Calculated properties

At the PET-MAD-S 1.6 (machine-learned potential) level, ScBAs2 (space group No. 8) ((001) biaxial strain, ε = +3%) shows a volume per atom of 18.3 Å3/atom.
At the r²SCAN level, Nb2V2HfN5 (space group No. 160) shows a volume per atom of 10.1 Å3/atom.
At the PBE level, MnPbBi (space group Fddd) shows a volume per atom of 24.3 Å3/atom.
According to PBE, Ni12V2P7 (space group No. 174) has a volume per atom of 11.3 Å3/atom.
At the r²SCAN level, WSnO5 (space group No. 31) shows a volume per atom of 14.1 Å3/atom.
At the PET-OMAD-S (machine-learned potential) level, Sn2Ni3Sb2 (space group No. 12) ((100) biaxial strain, ε = -2%) shows a volume per atom of 17.5 Å3/atom.
At the PBE+D3(BJ) level, NbSSe (space group No. 187) shows a volume per atom of 19.9 Å3/atom.
According to PBEsol, ZnPbSeTe (space group No. 160) has a volume per atom of 25.3 Å3/atom.
According to PBEsol, Ge5Si9 (space group R3m) has a volume per atom of 20.9 Å3/atom.
According to PBE, CdZnS2 (space group P-4m2) has a volume per atom of 23.0 Å3/atom.
According to PBEsol, ordered PbS0.5Te0.5 (space group No. 129) has a volume per atom of 29.6 Å3/atom.
At the revPBE+D3(BJ) level, ordered Ga0.5Al0.5P (space group No. 160) (external pressure of 3 GPa) shows a volume per atom of 19.2 Å3/atom.
Experimentally, unstrained PbAs2S4 (Pnma) has a volume of 23.16 Å³/atom (diffraction). At the PBE level, PbAs2S4 (space group No. 62) (-1.5% [001] uniaxial strain) shows a volume per atom of 23.5 Å3/atom.
At the PBEsol level, BaTeSe (space group Fmmm) (+1% biaxial strain in the (010) plane) shows a volume per atom of 34.7 Å3/atom.
At the PBE level, GaZrSrSb (space group No. 38) (-1% [100] uniaxial strain) shows a volume per atom of 27.6 Å3/atom.
At the CHGNet 0.3.0 (machine-learned potential) level, TiTa2C3 (space group No. 164) (-1.2% [0001] uniaxial strain) shows a volume per atom of 10.9 Å3/atom.
At the PBE level, Sn3WS8 (space group No. 166) ((0001) biaxial strain, ε = -1.6%) shows a volume per atom of 23.6 Å3/atom.
According to r²SCAN, γ-titanium monohydride (space group No. 131) ((001) biaxial strain, ε = -1.2%) has a volume per atom of 9.8 Å3/atom.
According to r²SCAN, ordered Sn0.25Ge0.25Si0.5O2 (space group No. 6) ((100) biaxial strain, ε = -1.5%) has a volume per atom of 9.1 Å3/atom.
According to PBEsol, AgCs2AsBr6 (space group No. 225) has a volume per atom of 31.5 Å3/atom.
According to WC, Ga2InScO6 (space group No. 146) has a volume per atom of 11.0 Å3/atom.
At the LDA level, Mg3S2Se (space group No. 156) shows a volume per atom of 22.9 Å3/atom.
According to PET-OMat-S (machine-learned potential), Cs2CdPbBr6 (space group Fm-3m) (+1% biaxial strain in the (001) plane) has a volume per atom of 39.7 Å3/atom.
According to PBEsol, ordered W0.25Mo0.75 (space group No. 10) ((001) biaxial strain, ε = -0.75%) has a volume per atom of 15.3 Å3/atom.